Crystal	Symmetry	Case	Functional	Remark	Result	experiment
monoclinic TiV₃Co₂Pd₂Si₄	Pm	-	GGA-PBEsol	-	density of states within about 0.4 eV of the Fermi energy 0.707 states/eV per atom; energy of mixing ΔE_mix (reference states: TiV₃Co₄Si₄ and TiV₃Pd₄Si₄, both in space group Pm) 10.61 meV per atom	-
TiNbGe2	Amm2	Ag substituting for Ti, 25% Ag	GGA-PBE	-	density of states within about 0.4 eV of the Fermi energy 0.678 states/eV per atom	-
hexagonal RhCo₃	P6̄m2	Pd_Rh, 11.1% Pd-doped	GGA-PBEsol	-	density of states within about 0.4 eV of the Fermi energy 1.097 states/eV per atom; DOS spin polarization near EF -29.96 %; net magnetic moment of the simulation cell (spin only) 49.89 Bohr magnetons; maximum site-projected spin moment 1.748 Bohr magnetons	-
trigonal Au₃AgIn	P3m1	Sn_In, substituted fraction x = 1/6	GGA-PBE	-	density of states within about 0.4 eV of the Fermi energy 0.337 states/eV per atom	-
trigonal NbMoS₃Se	P3m1	Cl_S (site 2 of 6), 16.7% Cl-doped	r2SCAN+D3(BJ)	-	density of states within about 0.4 eV of the Fermi energy 0.549 states/eV per atom	-
trigonal InGa₂Bi₃	P3m1	Sn_Ga (site 1 of 2), 12.5% Sn-doped	GGA-PBEsol	-	density of states within about 0.4 eV of the Fermi energy 0.161 states/eV per atom	-
β-NiS	-	neutral Niᵢ, 30-atom supercell	GGA-PBEsol	-	density of states within about 0.4 eV of the Fermi energy 0.523 states/eV per atom	-
tetragonal NiCo₂S₄	I4₁/amd	Sn_Co, substituted fraction x = 1/8	GGA-PBE	-	density of states within about 0.4 eV of the Fermi energy 0.583 states/eV per atom	-
monoclinic W₂HfMoS₄Se₄	Pm	-	PBE+D3(BJ)	doubtful	density of states within about 0.4 eV of the Fermi energy 0.327 states/eV per atom	-
cubic Sc₃GaC	Pm3̄m	-	GGA-PBE	-	density of states within about 0.4 eV of the Fermi energy 0.318 states/eV per atom	-
hexagonal ordered Hf₀.₅Ti₀.₅N	P6̄m2	neutral Bᵢ, 36-atom supercell	DFT-LDA	-	density of states within about 0.4 eV of the Fermi energy 0.325 states/eV per atom	-
Fe3Ge	Pm-3m	-	r²SCAN	-	density of states within about 0.4 eV of the Fermi energy 0.503 states/eV per atom; DOS spin polarization near EF 3.27 %; maximum site-projected spin moment 2.680 Bohr magnetons	ordered moment = 2.2 μB (for Fe, by magnetisation measurements)
V3WC4	Pm-3m	B substituting for C (next to 6 V), 25% B	GGA-PBEsol	-	density of states within about 0.4 eV of the Fermi energy 0.523 states/eV per atom	-
triclinic ordered Ta₀.₅Nb₀.₅WS₄	P1	Sc_W (site 2 of 2), substituted fraction x = 1/4	PBE+D3(BJ)	-	density of states within about 0.4 eV of the Fermi energy 0.452 states/eV per atom	-
hexagonal NbMoTe₄	P6̄m2	neutral V_Te (next to 3 Nb), 24-atom supercell	r2SCAN+SOC	-	density of states within about 0.4 eV of the Fermi energy 0.264 states/eV per atom	-
hexagonal AuAg₃	P6₃/mmc	Ga_Au, substituted fraction x = 1/6	GGA-PBEsol	doubtful	density of states within about 0.4 eV of the Fermi energy 0.251 states/eV per atom	-
rhombohedral TiAlO₃	R3c	neutral V_O, 40-atom supercell	GGA-PBEsol	-	density of states within about 0.4 eV of the Fermi energy 0.475 states/eV per atom; DOS spin polarization near EF 70.47 %; net magnetic moment of the simulation cell (spin only) 6.009 Bohr magnetons; maximum site-projected spin moment 0.631 Bohr magnetons	-
Ta3Sb	Pm-3n	Sn substituting for Sb, 1 in 8	GGA-PBE	-	density of states within about 0.4 eV of the Fermi energy 0.513 states/eV per atom	-
trigonal Ga₃AsSb₂	P3m1	Cd_Ga (next to 1 As and 3 Sb), substituted fraction x = 1/12	revPBE	-	density of states within about 0.4 eV of the Fermi energy 0.129 states/eV per atom	-
Nb3Co4Al5	Pm	-	optB88-vdW	-	density of states within about 0.4 eV of the Fermi energy 0.855 states/eV per atom	-
Ta2W2GeSi7	Imm2	neutral Si vacancy (site 3 of 7), 24-atom cell	GGA-PBE	-	density of states within about 0.4 eV of the Fermi energy 0.375 states/eV per atom	-
trigonal TaNbVN₃	P3m1	neutral Ta_V, 24-atom supercell	GGA-PBE	-	density of states within about 0.4 eV of the Fermi energy 0.135 states/eV per atom	-
hexagonal Hf₂Ti₂AlN₃	P6₃/mmc	-	RPBE	-	density of states within about 0.4 eV of the Fermi energy 0.281 states/eV per atom	-
trigonal SnGe₅	P3m1	Mn_Sn, substituted fraction x = 1/4	LAK	doubtful	density of states within about 0.4 eV of the Fermi energy 0.143 states/eV per atom; DOS spin polarization near EF 25.47 %	-